Compound & Symmetry & Case & Theory & Remark & Result & expt. \\
\hline
Ho2NiSi3 & Fmmm & (110) surface, no spin & r2SCAN & - & E_vac − EF 3.97 eV & - \\
rhombohedral hafnium monochloride (HfCl) & R-3m & - & r²SCAN+rVV10 & - & E_form -1.53 eV atom⁻¹ & - \\
triclinic Hg7Cd4PdTe8S4 & P1 & - & r²SCAN+rVV10 & - & maximum on-site magnetic moment 0.60 μB; Js 0.00 T; energetic preference for ferromagnetism over the lowest-lying alternative ordering -22 meV per magnetic atom & - \\
Zr5C4 & R-3m & (0001) surface & RPBE & - & adsorption energy of atomic hydrogen at the GGA-RPBE level -1.20 eV & - \\
alpha-strontium aluminate & - & start: r²SCAN & GW (G0W0@r²SCAN) & - & calculated energy band gap 7.33 eV & band gap = 6.5 eV \\
Y3Pd2Ag3 & Cmcm & - & r²SCAN+rVV10 & - & shear modulus 30 GPa; Young's modulus of elasticity 80 GPa & - \\
orthorhombic hafnium chromium silicide Hf24CrSi15 & Imm2 & - & r2SCAN & - & shear modulus 102 GPa; Young's modulus of elasticity 248 GPa & - \\
CoGa35N36 & P3m1 & - & r²SCANh & the magnetic order is undecided & maximum on-site magnetic moment 2.78 μB; Js 0.06 T & - \\
(001) orthorhombic magnesium nickel silicide MgNi2Si2 surface & Cmcm & ISPIN = 1 & r2SCAN & - & specific surface energy 1.09 J/m2 & - \\
trigonal iridium silicide Ir3Si2 & P-3m1 & single cadmium impurity atom & r2SCAN & - & dissolution energy of cadmium 2.18 eV; Cd solution enthalpy at saturation 2.22 eV; change in supercell volume due to one Cd atom 7.4 Å³ & - \\
rhombohedral BiGeTe3 & R-3 & - & r2SCAN & - & shear modulus 10 GPa; Young's modulus of elasticity 25 GPa & - \\
monoclinic barium strontium copper oxide Ba24Sr11CuO36 & Pm & - & r²SCAN0 & - & theoretical density 5.75 g/cm³; decomposition energy (negative if stable) 41 meV/atom & - \\